First-principles data

- Bi3(TeO6)(BO3) in P63, on the r2SCAN structure: HISS theoretical direct band gap 4.72 eV
- calomel (HgCl), on the r2SCAN+rVV10 structure: G0W0@PBE theoretical direct band gap 4.27 eV
- wurtz-kesterite Li$_{2}$ZnSnSe$_{4}$: HSE06+D3 theoretical direct band gap 2.70 eV; vs observed: band gap 2.0 eV (monoclinic)
- zabuyelite (Li$_{2}$CO$_{3}$) in No. 15: PBEsol theoretical direct band gap 5.21 eV; vs observed: optical gap 7.5 eV (roughly, between 7.1 and 7.6 eV by the onset's assumed shape, at 295 K, by reflection electron energy loss spectroscopy)
- demicheleite-(I) (BiSI) in No. 62: HSE06 theoretical direct band gap 2.66 eV; vs observed: smallest direct gap 1.63 eV (room-temperature photoluminescence peak)
- cubic GeTe in Fm-3m: B3LYP theoretical direct band gap 1.22 eV
- Na$_{2}$In$_{2}$SiS$_{6}$ in No. 9, on the r2SCAN structure: r2SCAN0 theoretical direct band gap 4.43 eV; vs observed: band gap 3.27 eV (monoclinic)
- Ba5(BO3)3F in Pnma, on the r2SCAN structure: DD-RSH-CAM with spin-orbit coupling theoretical direct band gap 7.73 eV; vs observed: optical gap 5.42 eV (orthorhombic, Sr5(BO3)3F type, single crystal, 80 K, optical absorption)
- Pr2Te4O11 in C2/c, on the r2SCAN structure: an optimally tuned hybrid (remark: 4f levels left out) theoretical direct band gap 5.46 eV
- gamma-Si$_{3}$N$_{4}$ in No. 227: HSEsol theoretical direct band gap 4.79 eV; vs observed: band gap 4.8 eV (cubic spinel, powder, soft X-ray absorption and emission spectroscopy)
- double perovskite Ba$_{2}$NiWO$_{6}$: r2SCANh theoretical direct band gap 4.26 eV; vs observed: band gap 3.2 eV (powder, UV-visible diffuse reflectance)
- M'-YTaO4 in P2/c: r2SCAN0 theoretical direct band gap 7.32 eV; vs observed: YTaO4 (C2/c): band gap 5.0 eV (transmittance)
- hawleyite (CdS): vdW-DF2 theoretical direct band gap 0.65 eV; vs observed: band gap 2.42 eV (sphalerite, 298 K)
- Rb$_{3}$Nb$_{2}$AsSe$_{11}$ in No. 9: B3LYP theoretical direct band gap 2.50 eV
- chalcopyrite CuGaS$_{2}$, on the r2SCAN structure: CAM-B3LYP theoretical direct band gap 4.89 eV; vs observed: band gap 2.38 eV (chalcopyrite, 298 K)
- cristobalite-type BPO4 in I-4, on the r2SCAN structure: G0W0@r2SCAN theoretical direct band gap 11.50 eV
- KPb2Cl5 in P21/c: PBE0 (remark: it relaxed far from the starting structure) theoretical direct band gap 5.48 eV; vs observed: band gap 4.79 eV (monoclinic)
- NaInO$_{2}$ in No. 166, on the r2SCAN structure: G0W0@PBE theoretical direct band gap 3.94 eV; vs observed: band gap 3.85 eV (powder, diffuse reflectance)
- lillianite Pb$_{3}$Bi$_{2}$S$_{6}$: revTPSS theoretical direct band gap 0.74 eV
- RbPb$_{2}$Cl$_{5}$ in No. 14, on the r2SCAN+rVV10 structure: G0W0@r2SCAN, plus r2SCAN's shift by spin-orbit coupling theoretical direct band gap 5.11 eV; vs observed: band gap 4.83 eV (monoclinic)
- Rb$_{2}$CuCl$_{4}$ in No. 64: PBE0 theoretical direct band gap 3.98 eV
- AgPd(IO$_{3}$)$_{3}$ in No. 2: B3LYP (remark: it relaxed far from the starting structure) theoretical direct band gap 3.63 eV
- InSb$_{2}$Se$_{4}$Br in No. 12, on the r2SCAN+rVV10 structure: HSE06 theoretical direct band gap 1.69 eV; vs observed: band gap 1.35 eV (UV-vis diffuse reflectance)
- Tl$_{2}$Hg$_{3}$S$_{4}$ in No. 15, on the r2SCAN+rVV10 structure: HISS theoretical direct band gap 2.62 eV
- cubic BaTiO$_{3}$: PBE0 theoretical direct band gap 4.05 eV; vs observed: band gap 3.41 eV (thermal gap from high-temperature equilibrium conductivity (above 600 C), conductivity minimum vs PO2)
- 1T-ZrS$_{2}$, on the r2SCAN+rVV10 structure: G0W0@PBE theoretical direct band gap 2.54 eV
- antifluorite K$_{2}$Se: optB88-vdW theoretical direct band gap 2.19 eV
- Pb$_{2}$NbO$_{2}$(SeO$_{3}$)$_{2}$Cl in No. 4: r2SCAN0 theoretical direct band gap 4.84 eV
- SrGa$_{2}$S$_{4}$ in No. 70, on the r2SCAN structure: B3LYP theoretical direct band gap 4.32 eV
- K$_{2}$ZnSn$_{2}$Se$_{6}$ in No. 130, on the r2SCAN+rVV10 structure: G0W0@r2SCAN, plus r2SCAN's shift by spin-orbit coupling theoretical direct band gap 3.02 eV
- NaH in No. 225: HSE06 theoretical direct band gap 5.77 eV
- CaMn$_{2}$O$_{4}$ marokite: B3LYP theoretical direct band gap 4.18 eV